Formula & Symmetry & Case & Functional & Remark & Result & experimental value \\
\hline
tetragonal Ta$_{2}$CoCu & P4/mmm, #123 & - & PET-OMat-S (machine-learned potential) & - & Hill shear modulus 40.12 GPa; Young's modulus (Voigt–Reuss–Hill average) 112.4 GPa; single-crystal elastic constant C11 265.4 GPa; single-crystal elastic constant C12 158.1 GPa; single-crystal elastic constant C13 149.7 GPa; single-crystal elastic constant C33 256.3 GPa & - \\
rhombohedral Ta$_{3}$MoSe$_{6}$ & R3, #146 & - & PET-OMAD-S (machine-learned potential) & - & Hill shear modulus 62.11 GPa; Young's modulus (Voigt–Reuss–Hill average) 159.6 GPa; single-crystal elastic constant C11 161.5 GPa; single-crystal elastic constant C12 82.62 GPa; single-crystal elastic constant C13 104.8 GPa; single-crystal elastic constant C33 234.9 GPa & - \\
trigonal BaMg$_{2}$Bi$_{2}$ & P$\bar{3}$m1, #164 & - & r2SCAN & - & Hill shear modulus 24.38 GPa; Young's modulus (Voigt–Reuss–Hill average) 59.59 GPa; single-crystal elastic constant C11 68.75 GPa; single-crystal elastic constant C12 19.96 GPa; single-crystal elastic constant C13 19.61 GPa & - \\
CdHgZnS3 & P3m1 & - & r2SCAN & - & Hill shear modulus 19.21 GPa; Young's modulus (Voigt–Reuss–Hill average) 52.34 GPa; single-crystal elastic constant C11 90.21 GPa; single-crystal elastic constant C12 47.60 GPa; single-crystal elastic constant C13 46.35 GPa & - \\
monoclinic TiSiO$_{4}$ & P2, #3 & - & rigid-ion Morse (force field) & - & Hill shear modulus 23.60 GPa; Young's modulus (Voigt–Reuss–Hill average) 49.67 GPa; polycrystalline Poisson's ratio ν (Hill average) 0.052; longitudinal sound speed in the polycrystalline material 4.477 km/s; transverse sound velocity v$_{t}$ of the polycrystalline aggregate 3.077 km/s; Θ$_{D}$ (elastic) 399.6 K & - \\
hexagonal HfNbAlC & P$\bar{6}$m2, #187 & - & SevenNet-l3i5 (machine-learned potential) & - & Hill shear modulus 66.96 GPa; Young's modulus (Voigt–Reuss–Hill average) 173.6 GPa; largest normal-mode wavenumber at the simulation cell's Brillouin-zone center 531.5 cm⁻¹; energy relative to the ordered P$\bar{3}$m1 structure -3.069 meV/atom; polycrystalline Poisson's ratio ν (Hill average) 0.297; longitudinal sound speed in the polycrystalline material 5.334 km/s & - \\
tetragonal Bi$_{2}$O$_{2}$BrI & P4mm, #99 & - & PBE+D3(BJ) & - & Hill shear modulus 23.57 GPa; Young's modulus (Voigt–Reuss–Hill average) 58.44 GPa; single-crystal elastic constant C11 109.6 GPa; single-crystal elastic constant C12 48.77 GPa; single-crystal elastic constant C13 19.68 GPa & - \\
rhombohedral Hf$_{2}$Zr$_{3}$O$_{10}$ & R$\bar{3}$m, #166 & - & SevenNet-l3i5 (machine-learned potential) & - & Hill shear modulus 98.76 GPa; Young's modulus (Voigt–Reuss–Hill average) 260.3 GPa; single-crystal elastic constant C11 362.0 GPa; single-crystal elastic constant C12 154.8 GPa; single-crystal elastic constant C13 196.7 GPa; single-crystal elastic constant C33 322.3 GPa & - \\
monoclinic Ti$_{4}$CN$_{3}$ & C2/m, #12 & - & PET-OMat-S (machine-learned potential) & - & Hill shear modulus 172.5 GPa; Young's modulus (Voigt–Reuss–Hill average) 424.5 GPa & - \\
body-centered cubic Co & - & - & MEAM (force field) & doubtful: the cell is unstable against strain in DFT & Hill shear modulus 79.22 GPa; Young's modulus (Voigt–Reuss–Hill average) 209.6 GPa; polycrystalline Poisson's ratio ν (Hill average) 0.323; longitudinal sound speed in the polycrystalline material 5.849 km/s; transverse sound velocity v$_{t}$ of the polycrystalline aggregate 2.993 km/s; Θ$_{D}$ (elastic) 448.0 K & Co (P63/mmc): Young's modulus = 206.84 GPa (in tension), Poisson's ratio = 0.334, transverse speed of sound = 3.1 km/s (293 K); Co (hcp, P63/mmc): shear modulus = 75.8 GPa, longitudinal speed of sound = 5.73 km/s (293 K); Co (α): Debye temperature = 445 K \\
BaCoOSe & Cmcm & - & SevenNet-l3i5 (machine-learned potential) & - & Hill shear modulus 20.17 GPa; Young's modulus (Voigt–Reuss–Hill average) 51.77 GPa & - \\
CsO3Cl & R3m & on the lattice of RbO3Cl & PBEsol & - & Hill shear modulus 11.61 GPa; Young's modulus (Voigt–Reuss–Hill average) 30.43 GPa; single-crystal elastic constant C11 60.83 GPa; single-crystal elastic constant C12 30.10 GPa; single-crystal elastic constant C13 19.74 GPa & - \\
cubic perovskite RbMnF$_{3}$ & - & - & MACE-MPA-0 (machine-learned potential) & not the ground state & Hill shear modulus 30.66 GPa; Young's modulus (Voigt–Reuss–Hill average) 77.45 GPa; single-crystal elastic constant C11 94.11 GPa; single-crystal elastic constant C12 34.66 GPa; single-crystal elastic constant C44 31.30 GPa; polycrystalline Poisson's ratio ν (Hill average) 0.263 & shear modulus = 34.1 GPa (cubic perovskite, 295 K, Hill average of single-crystal elastic constants, ultrasonic pulse), C11 = 117.4 GPa (300 K, continuous-wave ultrasonic transmission), C12 = 42.1 GPa (single crystal, 298 K, adiabatic), C44 = 31.9 GPa (at 300 K, by continuous-wave ultrasonic transmission), Poisson's ratio = 0.284 (cubic perovskite, 300 K, Hill average of measured single-crystal elastic constants, ultrasonic pulse) \\
trigonal InGaP$_{2}$ & P3m1, #156 & - & PBE & - & Hill shear modulus 37.80 GPa; Young's modulus (Voigt–Reuss–Hill average) 94.63 GPa; single-crystal elastic constant C11 114.3 GPa; single-crystal elastic constant C12 38.96 GPa; single-crystal elastic constant C13 29.91 GPa & - \\
tetragonal Hf$_{2}$Nb$_{3}$N$_{5}$ & I4/mmm, #139 & - & SevenNet-0 (machine-learned potential) & - & Hill shear modulus 101.8 GPa; Young's modulus (Voigt–Reuss–Hill average) 273.5 GPa; single-crystal elastic constant C11 401.6 GPa; single-crystal elastic constant C12 255.7 GPa; single-crystal elastic constant C13 195.4 GPa; single-crystal elastic constant C33 530.1 GPa & - \\
Zr3NiSi4 & Pm & - & SevenNet-0 (machine-learned potential) & - & Hill shear modulus 53.23 GPa; Young's modulus (Voigt–Reuss–Hill average) 141.8 GPa; polycrystalline Poisson's ratio ν (Hill average) 0.332; longitudinal sound speed in the polycrystalline material 6.230 km/s; transverse sound velocity v$_{t}$ of the polycrystalline aggregate 3.126 km/s; Θ$_{D}$ (elastic) 406.4 K & - \\
cubic V$_{6}$AuSi & Pm$\bar{3}$, #200 & - & MACE-MPA-0 (machine-learned potential) & - & Hill shear modulus 62.29 GPa; Young's modulus (Voigt–Reuss–Hill average) 165.4 GPa; single-crystal elastic constant C11 248.4 GPa; single-crystal elastic constant C12 115.5 GPa; single-crystal elastic constant C44 59.65 GPa & - \\
Mg3SSeTe & Imm2 & - & PBEsol & - & Hill shear modulus 14.05 GPa; Young's modulus (Voigt–Reuss–Hill average) 38.27 GPa; polycrystalline Poisson's ratio ν (Hill average) 0.362; longitudinal sound speed in the polycrystalline material 4.514 km/s; transverse sound velocity v$_{t}$ of the polycrystalline aggregate 2.098 km/s & - \\
monoclinic YAl$_{2}$Cu$_{3}$O$_{6}$ & C2/m, #12 & - & MACE-MPA-0+D3(BJ) (machine-learned potential) & - & Hill shear modulus 61.89 GPa; Young's modulus (Voigt–Reuss–Hill average) 163.2 GPa; polycrystalline Poisson's ratio ν (Hill average) 0.318; longitudinal sound speed in the polycrystalline material 6.729 km/s; transverse sound velocity v$_{t}$ of the polycrystalline aggregate 3.474 km/s; Θ$_{D}$ (elastic) 511.7 K & - \\
rhombohedral LiCuHBr & R3m, #160 & - & PBE & - & Hill shear modulus 9.41 GPa; Young's modulus (Voigt–Reuss–Hill average) 25.38 GPa; single-crystal elastic constant C11 45.00 GPa; single-crystal elastic constant C12 20.43 GPa; single-crystal elastic constant C13 17.63 GPa & - \\
rhombohedral Cu$_{3}$Zn$_{2}$ & R$\bar{3}$m, #166 & - & PET-MAD-S 1.6 (machine-learned potential) & - & Hill shear modulus 22.54 GPa; Young's modulus (Voigt–Reuss–Hill average) 63.30 GPa; single-crystal elastic constant C11 175.2 GPa; single-crystal elastic constant C12 89.73 GPa; single-crystal elastic constant C13 70.94 GPa; single-crystal elastic constant C33 178.0 GPa & - \\
monoclinic Ca$_{2}$Ag$_{3}$Ga$_{3}$ & Pm, #6 & - & PET-OMat-S (machine-learned potential) & - & Hill shear modulus 20.56 GPa; Young's modulus (Voigt–Reuss–Hill average) 54.29 GPa & - \\
alpha-Ti & - & - & PET-OMAD-S (machine-learned potential) & - & Hill shear modulus 47.70 GPa; Young's modulus (Voigt–Reuss–Hill average) 124.8 GPa; single-crystal elastic constant C11 174.6 GPa; single-crystal elastic constant C12 79.12 GPa; single-crystal elastic constant C13 69.03 GPa; single-crystal elastic constant C33 195.6 GPa & shear modulus = 43.8 GPa (293 K), Young's modulus = 116 GPa (hcp, 293 K), C11 = 162 GPa (hexagonal, single crystal, 298 K), C12 = 92 GPa (hcp, single crystal, 298 K), C13 = 69 GPa (hcp), C33 = 180.7 GPa (α, hexagonal close-packed, single crystal, 298 K, adiabatic) \\
cubic SiGe$_{7}$ & P$\bar{4}$3m, #215 & - & GFN1-xTB (tight binding) & - & Hill shear modulus 33.89 GPa; Young's modulus (Voigt–Reuss–Hill average) 87.61 GPa; single-crystal elastic constant C11 104.4 GPa; single-crystal elastic constant C12 53.37 GPa; single-crystal elastic constant C44 40.97 GPa; polycrystalline Poisson's ratio ν (Hill average) 0.293 & - \\